Task: estimate the GFN1-xTB (tight binding) result for B3N2P in I-4m2 (remark: without LO-TO splitting).
Answer: highest optical phonon frequency at Γ 989 cm⁻¹

Task: estimate the GGA-PBEsol result for barium metatantalate in P-31m (-0.8% (0001) biaxial strain) (remark: without LO-TO splitting).
Answer: highest optical phonon frequency at Γ 766 cm⁻¹

Task: estimate the PBEsol+DMFT result for CoPt3Si8 in Pm-3m.
Answer: largest long-lived d-shell local moment in the paramagnetic state 0.038 μB, largest instantaneous d-shell moment m_inst 1.289 μB and mass enhancement factor 1.018

Task: estimate the PET-OMat-S (machine-learned potential) result for BaAlGaB2O7 in R3 (uniaxial strain ∥ [11-20]: -1.2%).
Answer: volume 16 Å³/atom

Task: estimate the r²SCAN result for RbMgAgTe2 in I-4m2 (uniaxial strain ∥ [001]: +1%).
Answer: strain energy 0.311 meV/atom and longitudinal stress in uniaxial tension (+) or compression (−) 0.304 GPa

Task: estimate the r²SCAN result for CaMg2CdO4 in Cmmm (+1.5% (001) biaxial strain).
Answer: a-axis length 6.481 Å, unit-cell edge length b 9.211 Å, cell parameter along the c axis 3.191 Å, ρ 4.622 g/cm3, avg. NN distance rNN 2.272 Å and smallest first-neighbour distance of magnesium 2.274 Å

Q: What does HSE give for InAlSb2 in P3m1?
A: The volume is 32 Å³/atom.

Q: What does r²SCAN give for lithium platinate in C2/m (uniaxial strain ∥ [100]: +0.75%)?
A: The strain energy is 0.290 meV/atom and the longitudinal stress in uniaxial tension (+) or compression (−) is 1.342 GPa.

Q: What does GFN1-xTB (tight binding) give for HfIn3N4 in Pm-3m (remark: without LO-TO splitting)?
A: The highest optical phonon frequency at Γ is 311 cm⁻¹.

Q: What does HSE12 give for Sb2AsSe in C2/m (remark: doubtful: the cells may differ in a second way, such as a distortion that only some of them made, so their differences needn't come from the stated change)?
A: The density of states N(E) averaged over approximately EF ± 0.4 eV is 0.415 states/eV per atom.

Task: estimate the WC result for L12 Pt3Ga.
Answer: ΔEf -0.4 eV per atom
Experiment gives it a formation enthalpy of -0.428 eV/atom (powder, direct synthesis calorimetry at 1373 K).

Task: estimate the HSE result for CaMgZn2In in I-4m2 (at the lattice parameters of CaMgZn2Al).
Answer: softest optical mode frequency at q = 0 (negative if unstable) 98.43 cm⁻¹